According to GGA-PBEsol, Al₅Cu₃Ru₂ (110) (#12) (4.0 Å film) has a DOS within ~0.2 eV of EF of 0.567 states/eV per atom.
According to r²SCAN, a neutral Zr_Ti center (next to 3 C and 3 N) in CN₃Ti₂Zr₂ (#160) (32-atom cell) has a DOS within ~0.4 eV of EF of 0.326 states/eV per atom.
According to r²SCAN, Ge₂Si₂TaW (100) (#12) (4.1 Å film) has a DOS within ~0.2 eV of EF of 0.763 states/eV per atom.
According to GGA-PBE, a neutral V_Hf center in HfO₄Sn (#65) (24-atom cell) has an average outward breathing displacement of the defect's nearest neighbours of 0.161 Å and a maximum host-atom displacement of 0.188 Å.
According to PET-OMat-S (machine-learned potential), a neutral Ga_Al center in AlGaPSb (#25) (32-atom cell, from the pure elements) has a defect formation energy of 0.22 eV.
According to PBEsol+D3(BJ), Al₄As₅Ga (010) (#8) (8.0 Å film) has an ionization energy of 5.32 eV.
According to GGA-PBE, a 2D sheet of Ba₃Bi₄CaF₄S₈ has an average distance from each atom to its closest neighbor of 2.562 Å, a separation of the outermost nuclei along the surface normal of 11.44 Å, a length of lattice vector a of 5.817 Å, a mean bond length at the Ca site for 4-fold coordination of 2.335 Å and a mean bond length at the Ba site for 4-fold coordination of 2.656 Å.
At the HSE06@PBE level, cubic BaSnO3 (Pm-3m) shows a theoretical band gap of 2.16 eV. In experiments on BaSnO3 (Pm-3m), the band gap is 3.1 eV (perovskite).
At the GGA-PBEsol level, orthorhombic GeNi shows a length of lattice vector a of 5.293 Å, a b-axis lattice constant of 3.459 Å, a c-axis length of 5.719 Å, a ρ_calc of 8.330 g/cm³, an average distance from each atom to its closest neighbor of 2.322 Å and a shortest interatomic contact of 2.322 Å. As measured, it has a = 5.4, b = 3.45, c = 5.85 Å (powder, X-ray diffraction, on the paper's own axes).
At the rev-vdW-DF2 level, a neutral Se_Te center in Se₃TeW₂ (#156) (24-atom cell, from the pure elements) shows a defect formation energy of -0.91 eV.
At the PET-MAD-S 1.6 (machine-learned potential) level, a B_Si center (site 1 of 3) in GeSi₃ (#187) (1 in 24) shows a substitutional energy of 0.76 eV.
At the r²SCAN level, BiSb3Se4Te2 (Pm) shows a hole effective mass (harmonic mean over directions) of 0.119 m₀.
According to HSE, CuPt-type AlInP₂ (11-20) (4.0 Å film) has a theoretical min. direct gap of 2.933 eV. In experiments on Al0.5In0.5P (alloy, F-43m), the smallest direct gap is 2.61 eV (film, 6e+17 carriers per cm³, p-type cladding layer in laser structure, photoreflectance).
At the r²SCAN level, La₃Nb₂O₁₆Ta₂Y (#5) (remark: doubtful) shows a hole effective mass (harmonic mean over directions) of 2.001 m₀.
According to PET-MAD-S 1.6 (machine-learned potential), AlSe₄V (#5) has a cell volume per atom of 27.2 Å3/atom.
According to GGA-PBEsol, the (10-10) surface of Al5GaN6 (P31m) (14.1 Å film) has a theoretical min. direct gap of 2.946 eV.
According to DFT-LDA, the (11-20) surface of MgHgSe2 (P3m1) (4.3 Å film) has an electron affinity χ of 4.04 eV.
At the GGA-PBE level, Ir₃Pd (#221) shows a ρ_calc of 19.35 g/cm³, an average distance from each atom to its closest neighbor of 2.747 Å, a length of lattice vector a of 3.885 Å, a mean bond length at the Pd site for 12-fold coordination of 2.747 Å and a mean bond length at the Ir site for 12-fold coordination of 2.747 Å.
At the GGA-PBE level, Ba₂O₉PbTi₃ (#156) shows a theoretical band gap of 2.56 eV.
At the rev-vdW-DF2 level, a 2D sheet of trigonal FeGa₂S₄ (1 layer) shows a DOS within ~0.2 eV of EF of 0.607 states/eV per atom, a spin polarization ratio near the Fermi energy of -47.64 % and a largest single-site spin moment (m_max) of 3.228 μB.
According to rVV10, ω-Zr (0001) (5.2 Å film) has an E_vac − EF of 4.01 eV. In experiments on Zr (P63/mmc), the work function is 4.2 eV.
At the PET-OMat-S (machine-learned potential) level, InN₂Sc (#166) shows an enthalpy of formation of -0.82 eV per atom.
According to GGA-PBE, beta-NaFeO2-type MgN₂Si has a theoretical min. direct gap of 4.390 eV. Experimentally, MgN2Si (Pna21) has a smallest direct gap of 6.35 eV (film, optical transmittance).
At the MACE-MPA-0 (machine-learned potential) level, AgGaO₂ (#156) shows a cell volume per atom of 13.9 Å3/atom. In experiments on AgGaO2 (Pna21), the volume is 13.59 Å³/atom (293 K, diffraction).
According to PW91, Heusler Co₂MnTi (110) (#225) (6.2 Å film) (remark: doubtful: it includes the strain energy of another functional's geometry) has a surface energy per unit area of 2.18 J m⁻².
At the PBE0@PBE level, a 2D sheet of Sb₂SeTe₂ (#160) (2 layers) shows a theoretical min. direct gap of 1.089 eV. In the lab, bulk Sb2SeTe2 (R-3m) shows a band gap of 0.34 eV (296 K, optical transmission).
According to GGA-PBEsol, ThCr2Si2-type As₂BaRh₂ (#139) has an enthalpy of formation of -0.81 eV per atom.
At the GGA-PBEsol level, a neutral Li interstitial in LiH (R-3m) (under -2.4% of biaxial strain in the (111) plane, 54-atom cell, H-rich) shows a defect formation energy of 3.75 eV.
At the r²SCAN level, MoNW (110) (#74) (4.5 Å film) shows a surface energy per unit area of 2.91 J m⁻².
According to r²SCAN+D3(BJ), a 2D sheet of Se₈Sn₃Ta (#12) (1 layer) (remark: doubtful) has a DOS within ~0.2 eV of EF of 0.232 states/eV per atom.
According to r²SCAN, MgO₄Zn₃ (#36) has a length of lattice vector a of 6.491 Å, a b-axis lattice constant of 11.24 Å, a c-axis length of 5.199 Å, a ρ_calc of 4.982 g/cm³, an average distance from each atom to its closest neighbor of 1.967 Å and a mean bond length at the Zn site for 4-fold coordination of 1.979 Å.
At the GGA-PBE level, GeMgMn (#129) shows a length of lattice vector a of 3.888 Å, a c-axis length of 6.512 Å, a ρ_calc of 5.125 g/cm³, an average distance from each atom to its closest neighbor of 2.594 Å and a shortest interatomic contact of 2.489 Å. Measurements on it find a = 3.949 Å (powder, neutron diffraction at low temperature).